compound  symmetry  system  method  volume [Å³ per atom]  expt.
Li  Im-3m  -  r²SCAN  21.1  volume = 21.05 Å³/atom (20 K, diffraction)
B1 InP  -  -  RPBE  21.7  InP (F-43m): volume = 25.41 Å³/atom (diffraction)
YVAl6  Cmcm, no. 63  ordered Amm2 structure with 100% unlike-atom pairs  PET-OMAD-S (machine-learned potential)  16.7  -
In2YAlN4  Ama2, no. 40  -  PET-OMat-S+D3(BJ) (machine-learned potential)  14.8  -
SnGeSi6  P-42m, no. 111  -  SevenNet-l3i5 (machine-learned potential)  22.5  -
RuNbO4  Cmmm, no. 65  -  PET-OMat-S (machine-learned potential)  11.5  -
GaAlN2  Cm, no. 8  (100) in-plane biaxial strain of +2%  PET-OMat-S (machine-learned potential)  11.5  -
Rb6GaAlO6  Cm, no. 8  -  DFT-LDA  18.2  -
CoZnAsBr  R3m, no. 160  -  GGA-PBEsol  19.5  -
HfTi4N5  R-3m, no. 166  -  GGA-PBEsol  9.7  -
In3Ga3AlSb7  R3m, no. 160  -  GGA-PBE  32.8  -
Sr2NbInO6  Fm-3m, no. 225  at a pressure of 1.5 GPa  PET-OMat-S+D3(BJ) (machine-learned potential)  13.8  Sr2NbInO6 (P21/c) at ambient pressure: volume = 13.36 Å³/atom (diffraction)
Ta2W3CN4  P3m1  -  PET-OMat-S (machine-learned potential)  10.7  -
GdAu3Al7  R-3c, no. 167  -  MACE-MPA-0 (machine-learned potential)  18.3  volume = 17.76 Å³/atom (diffraction)
W2Si  Ibam, no. 72  -  r²SCAN  14.4  -
TiO2  P3221, no. 154  -  revPBE  20.3  TiO2 (P42/mnm): volume = 10.39 Å³/atom (diffraction)
Zn2VP2O9  I4cm, no. 108  -  PBE+U  13.5  volume = 12.85 Å³/atom (293 K, diffraction)
TmTa4Mn8  I4/mmm, no. 139  -  GGA-PBE  14.5  -
Si5C7  Amm2, no. 38  at a pressure of 0.5 GPa  DFT-LDA  12.1  -
CaMgPt6O8  Pm-3  +2% biaxial strain in the (110) plane  GGA-PBE  12.5  -
D022 VNi3  I4/mmm, no. 139  at a pressure of 8 GPa  MACE-MPA-0 (machine-learned potential)  11.0  VNi3 (I4/mmm) at ambient pressure: volume = 11.31 Å³/atom (diffraction)
In4PAs2Sb  Amm2  +1.6% uniaxial strain along [010]  r²SCAN  29.7  -
pyrochlore AgTaO3  Fd-3m, no. 227  -  GGA-PBE  14.6  AgTaO3 (R3c): volume = 12.10 Å³/atom (diffraction)
Ge5Si  P3m1, no. 156  -  GGA-PBEsol  22.4  -